Simulation summary

compound  symmetry  system  functional  average volume per atom [Å^3/atom]  expt.
ordered KTe0.5S1.5  Cc  -  PBEsol  30.1  KTe0.5S1.5 (P21/c): volume 31.75 Å³/atom (293 K, diffraction)
AgPdZn3  C2/c  P = 2.5 GPa  r2SCAN+D3(BJ)+SOC  14.1  -
SrAs  Immm  -  PBEsol  31.8  -
Al3Pt2Y  P6/mmm  -  HSE06  17.4  -